DFT results

Calculations on the (110) surface of delta-NTi (7.5 Å film) with WC (remark: doubtful: it includes the strain energy of another functional's geometry) yield a surface formation energy of 3.10 J m⁻².
With DFT-LDA, we obtain for the (110) surface of tetragonal S<sub>2</sub>Si [I-42d] (11.7 Å film) (remark: doubtful: it includes the strain energy of another functional's geometry) a surface formation energy of 0.81 J m⁻².
With DFT (PBEsol), we obtain for the (010) surface of ordered Sc<sub>0.5</sub>In<sub>0.5</sub>N [Pmmn] (9.1 Å film) a calculated smallest direct gap of 1.871 eV.
With PET-OMAD-S (machine-learned potential), we obtain for the (11-20) surface of ordered Mg<sub>0.25</sub>Zn<sub>0.75</sub>O [R-3m] (6.1 Å film) a surface formation energy of 1.66 J m⁻².
With DFT (PBE), we obtain for ordered Rb<sub>2</sub>Se<sub>0.25</sub>S<sub>0.75</sub> [Pm-3m] a theoretical density of 2.890 g/cm^3, an average nearest-neighbor distance of 3.412 Å, a length of lattice vector a of 7.902 Å, an average distance d<sub>avg</sub> from Se to the 8 nearest atoms of 3.467 Å and an average distance d<sub>avg</sub> from S to the 8 nearest atoms of 3.407 Å.
With DFT (PBE), we obtain for the (110) surface of Heusler InMnNi<sub>2</sub> (6.4 Å film) an electronic DOS in a window of about ±0.2 eV centered on the Fermi energy of 0.736 states/eV per atom, a near-E<sub>F</sub> spin polarization of -20.21 % and a max. atomic spin moment m<sub>s</sub> of 3.698 μ_B.
Calculations on a two-dimensional (2D) nanosheet of ordered WTe<sub>0.25</sub>S<sub>1.75</sub> with DFT (PBE) (remark: doubtful) yield an electron affinity of 5.48 eV.
Calculations on a neutral Ga monovacancy (next to 4 P) in ordered GaP<sub>0.5</sub>As<sub>0.5</sub> [R3m] (32-atom cell, from the pure elements) with DFT (PBEsol) yield a formation energy of 3.91 eV.
Calculations on the (11-20) surface of C<sub>2</sub>MoSi [P3m1] (4.7 Å film) with DFT (PBE) yield an average nearest-neighbor distance of 1.870 Å, a separation of the film's two opposite outermost atomic planes of 3.294 Å and a closest atom–atom distance of 1.818 Å.
Calculations on the (11-20) surface of AsBiGa<sub>2</sub> [R3m] (4.2 Å film) with MACE-MPA-0 (machine-learned potential) yield a surface formation energy of 0.31 J m⁻².
Calculations on a Sb dopant on a Ge site in GeN<sub>2</sub>Zn [P3m1] (1 in 9) with r2SCAN+rVV10 yield a total spin moment per cell of 0.926 μ_B and a max. atomic spin moment m<sub>s</sub> of 0.142 μ_B.
Calculations on HfZrCN [R3m] with DFT (PBEsol) (remark: doubtful: it includes the strain energy of another functional's geometry) yield an E<sub>f</sub> of -1.64 eV per atom.
With PBE+D3(BJ), we obtain for a two-dimensional (2D) nanosheet of Hf<sub>2</sub>S<sub>4</sub>Se<sub>2</sub>Zr [C2/m] (1 layer) an E<sub>f</sub> of -1.48 eV per atom.
With DFT (PBEsol), we obtain for Al substituting for Si in fluorite-type CoSi2 [Fm-3m] (1 in 16) a substitution energy of 0.35 eV.
With DFT (PBEsol), we obtain for cubic double perovskite Ba<sub>2</sub>MgO<sub>6</sub>W a length of lattice vector a of 8.072 Å. As measured, it has a = 8.134 Å (295 K, X-ray diffraction).
Calculations on CoGeTi [P31m] with DFT (PBEsol) yield an electronic DOS in a window of about ±0.4 eV centered on the Fermi energy of 0.785 states/eV per atom, a near-E<sub>F</sub> spin polarization of 2.29 % and a max. atomic spin moment m<sub>s</sub> of 0.115 μ_B.